Simulation summary

At the r2SCAN level, orthorhombic BaNi<sub>2</sub>Sn in Pmmn, orthorhombic shows a bulk modulus B<sub>0</sub> of 57 GPa.
At the r2SCAN level, orthorhombic Au<sub>3</sub>Ba<sub>2</sub>Pd in Pmm2, orthorhombic shows a bulk modulus B<sub>0</sub> of 53 GPa.
According to r2SCAN, orthorhombic Ba<sub>2</sub>In<sub>4</sub>PdPt in Amm2, orthorhombic has a bulk modulus B<sub>0</sub> of 48 GPa.
At the r2SCAN level, rhombohedral O<sub>12</sub>TaY<sub>6</sub> in R-3, rhombohedral shows a bulk modulus B<sub>0</sub> of 163 GPa.
At the r2SCAN level, orthorhombic lithium orthosilicate (Li<sub>4</sub>SiO<sub>4</sub>) in Cmcm, orthorhombic shows a bulk modulus B<sub>0</sub> of 98 GPa.
According to r2SCAN, monoclinic AgCLa<sub>3</sub> in C2/m, monoclinic has a bulk modulus B<sub>0</sub> of 41 GPa.
According to r2SCAN, Cu3Ag2Au3 in Immm has a bulk modulus B<sub>0</sub> of 139 GPa.
According to r2SCAN, Sc2Pd4GeSi in Amm2 has a bulk modulus B<sub>0</sub> of 147 GPa.
According to r²SCAN+U, orthorhombic HfNiO<sub>4</sub>Zn in Imma, orthorhombic has a bulk modulus B<sub>0</sub> of 169 GPa.
At the r2SCAN level, Li3AlH6 in R-3 shows a bulk modulus B<sub>0</sub> of 37 GPa. Experiment gives it a bulk modulus of 32 GPa (powder, synchrotron X-ray diffraction in a diamond anvil cell).
According to r2SCAN, YNb2Fe9 in R-3m has a bulk modulus B<sub>0</sub> of 150 GPa.
At the r2SCAN level, tetragonal Ag<sub>2</sub>RuZn<sub>5</sub> in I4/mmm, tetragonal shows a bulk modulus B<sub>0</sub> of 125 GPa.
At the r2SCAN level, monoclinic La<sub>2</sub>Rh<sub>2</sub>Zn in C2/c, monoclinic shows a bulk modulus B<sub>0</sub> of 86 GPa.
At the r2SCAN level, rhombohedral Bi<sub>3</sub>O<sub>3</sub>S in R-3, rhombohedral shows a bulk modulus B<sub>0</sub> of 30 GPa.
According to r2SCAN, orthorhombic BIrNi<sub>2</sub> in Cmcm, orthorhombic has a bulk modulus B<sub>0</sub> of 274 GPa.
According to r2SCAN, orthorhombic CaLa<sub>5</sub>Mg<sub>6</sub> in Cmmm, orthorhombic has a bulk modulus B<sub>0</sub> of 31 GPa.
According to r2SCAN, monoclinic AuGa<sub>2</sub>Pt in C2/m, monoclinic has a bulk modulus B<sub>0</sub> of 122 GPa.
At the r²SCAN+rVV10 level, hexagonal Bi<sub>3</sub>Sb<sub>3</sub>Sr<sub>10</sub> in P-62m, hexagonal shows a bulk modulus B<sub>0</sub> of 33 GPa.
At the r2SCAN level, TaCuGa2 in P4/mmm shows a bulk modulus B<sub>0</sub> of 160 GPa.
According to r2SCAN, rhombohedral BaPtZn<sub>2</sub> in R3m, rhombohedral has a bulk modulus B<sub>0</sub> of 59 GPa.
According to r2SCAN, cubic Mg<sub>23</sub>Sc<sub>6</sub> in Fm-3m, cubic has a bulk modulus B<sub>0</sub> of 44 GPa.
At the r2SCAN level, monoclinic Pd<sub>5</sub>Pt<sub>2</sub> in C2/m, monoclinic shows a bulk modulus B<sub>0</sub> of 202 GPa.
At the r²SCAN+rVV10 level, ZnAl2Te4 in I-4 shows a bulk modulus B<sub>0</sub> of 37 GPa.
At the r2SCAN level, tetragonal Fe<sub>4</sub>Pt<sub>5</sub>Zn in P4/mmm, tetragonal shows a bulk modulus B<sub>0</sub> of 214 GPa.